Simulation summary

Crystal, Symmetry, System, expt., Theory, Remark, Result
AgCdGaTe2Se, Cc, -, -, HSE06 hybrid DFT, -, calculated band gap 0.98 eV
Na2TlPS4, I-42m, -, -, r2SCAN meta-GGA, -, formation energy -0.88 eV/atom
Y5CN4, R-3m, -, -, HSE06 hybrid DFT, -, density of states within about 0.4 eV of the Fermi level 0.160 states/eV per atom
ordered Cd0.25Zn0.75S0.75Se0.25, Pma2, "neutral Se-site vacancy, 32-atom cell", -, DFT-LDA, -, calculated widest gap near the Fermi level 1.806 eV; calculated gap between filled and empty levels 1.806 eV
1T-HfS2, P-3m1, -, "a = 3.63, c = 5.86 Å (1T layered)", r2SCAN+D3(BJ), -, lattice constant a 3.633 Å; lattice constant c 5.911 Å
Ta3B2, P4/mbm, "Na at the Ta position (12-fold site), 1 in 18", -, r2SCAN meta-GGA, -, density of states within about 0.4 eV of the Fermi level 0.297 states/eV per atom
Ga6Te4SeS, -, "neutral antisite S on the Te sublattice (site 4 of 4) in a sheet, 60-atom cell", -, HISS, doubtful, ionization potential 6.10 eV
TiNbSi2As2, P4mm, "neutral antisite Nb on the Ti sublattice, 24-atom cell, from the pure elements", -, GGA-PBEsol, -, formation energy 0.13 eV
Ta7Ir6, R-3m, "W at the Ta position (15-fold site), 1 in 28", -, MACE-MPA-0 (machine-learned potential), -, substitution energy 0.82 eV
Cs2BaCdHgS4, Cm, -, -, r2SCAN meta-GGA, -, electron effective mass 0.34 m_e
Ag3Al, C2/c, "Pd at the Ag position (next to 8 Ag and 4 Al), 1 in 24", -, r2SCAN+SOC, -, density of states within about 0.4 eV of the Fermi level 0.282 states/eV per atom
AgAl, P21/m, "(001) surface, 13.3 Å film", -, HSEsol, doubtful: it includes the strain energy of another functional's geometry, surface energy 1.09 J/m2